First-principles data

compound & space group & system & method & remark & result & experiment \\
\hline
ilmenite-type ZnSnO3 & R-3 & +3.6% uniaxial strain along [0001] & HISS & - & theoretical smallest direct gap 4.624 eV; energy relative to the unstrained cell 8.862 meV/atom; uniaxial stress, positive in tension 6.984 GPa & unstrained ZnSnO3 (R-3): optical gap = 3.7 eV (at an unstated temperature, by optical absorption) \\
orthorhombic AlGa$_2$P$_2$As & Imm2, orthorhombic & - & GFN1-xTB (tight binding) & without LO-TO splitting & top optical phonon 393 cm-1 & - \\
Au4Cd2Sn3BiSb2 & I-42m & - & MS1 & - & volume 25 Å³/atom & - \\
triclinic Hg$_3$GeO$_4$ & P1, triclinic & - & HSE06+D3(BJ) & without LO-TO splitting & top optical phonon 823 cm-1 & - \\
rhombohedral diniobium nitride & R-3m, rhombohedral & at 8 GPa & r²SCAN+SOC & - & density of states within about 0.2 eV of the Fermi level 0.663 states/eV per atom; mean Fermi velocity 4.131 10⁵ m/s & - \\
trigonal ordered Cs$_{0.5}$Na$_{0.5}$SnSb & P-3m1, trigonal & - & vdW-DF3-opt2 & - & density of states within about 0.2 eV of the Fermi level 0.483 states/eV per atom & - \\
TaZr2W3C3 & P3m1 & - & DFT (PBEsol) & - & bulk modulus 246 GPa & - \\
Li2YScSe3S & Pm & - & DFT (r2SCAN) & - & density 4.071 g/cm³; mean distance to the nearest neighbour 2.706 Å; lattice constant a 6.781 Å; lattice constant b 3.920 Å; lattice constant c 6.809 Å; β of the conventional cell 110.1 ° & - \\
rhombohedral SnPbSeTe & R-3m, rhombohedral & - & hybrid DFT (HSE06) & - & theoretical smallest direct gap 0.317 eV & - \\
tetragonal vanadium diantimonide & I4/mcm, tetragonal & -1% biaxial strain in the (110) plane & hybrid DFT (HSE06) & - & lowest optical phonon at the zone centre (negative if imaginary) 121.7 cm⁻¹ & - \\
chalcopyrite copper gallium sulfide & I-42d, tetragonal & +0.75% biaxial strain in the (001) plane & r²SCAN0 & - & theoretical smallest direct gap 3.081 eV & unstrained CuGaS2 (I-42d): band gap = 2.4 eV \\
vanadium dioxide(R) & - & at 5 GPa & DFT (r2SCAN) & - & change in volume -1.921 % & - \\
cubic Sc$_4$As$_3$Se & Pm-3m, cubic & - & optB88-vdW & - & energy of formation -1.6 eV/atom & - \\
trigonal ordered Ga$_{0.625}$Al$_{0.375}$Te$_{0.125}$Se$_{0.875}$ & P3m1, trigonal & -1.5% biaxial strain in the (0001) plane & r²SCAN+D3(BJ) & without LO-TO splitting & top optical phonon 465 cm-1 & - \\
trigonal Sn$_3$Ge$_8$C & P3m1, trigonal & - & HISS & - & theoretical band gap 0.0 eV & - \\
ZnAu3 & Pm-3m & - & HSEsol & - & density of states within about 0.2 eV of the Fermi level 0.250 states/eV per atom; mean Fermi velocity 12.79 10⁵ m/s; shear modulus (Hill average) 26.98 GPa; Young's modulus (Hill average) 76.61 GPa; elastic constant C11 177.8 GPa; elastic constant C12 149.1 GPa & - \\
orthorhombic Zr$_2$N & Pnnm, orthorhombic & - & DFT-LDA & doubtful: it includes the strain energy of another functional's geometry & energy of formation -1.5 eV/atom & - \\
tetragonal Ca$_4$AsSbO & I4mm, tetragonal & -0.8% biaxial strain in the (100) plane & r²SCAN+D3(BJ) & - & volume 24 Å³/atom & - \\
trigonal GeSi$_5$ & P3m1, trigonal & - & DFT (PBEsol) & without LO-TO splitting & top optical phonon 497 cm-1 & - \\
orthorhombic Al$_2$MgBaSi & Imm2, orthorhombic & - & WC & - & theoretical band gap 0.0 eV & - \\
orthorhombic AlNaCs$_2$Br$_3$F$_3$ & Fmm2, orthorhombic & - & DFT-LDA & - & mean electron mass 0.59 m_e & - \\
rhombohedral Al$_4$MgAs$_4$Se & R3m, rhombohedral & - & DFT (r2SCAN) & without LO-TO splitting & top optical phonon 387 cm-1 & - \\
monoclinic LiH$_3$S$_2$ & C2/m, monoclinic & - & r²SCAN-L & - & mean electron mass 0.54 m_e & - \\
tetragonal Al$_2$Mo$_3$ & P4/mbm, tetragonal & - & DFT (PBEsol) & - & volume 15 Å³/atom & - \\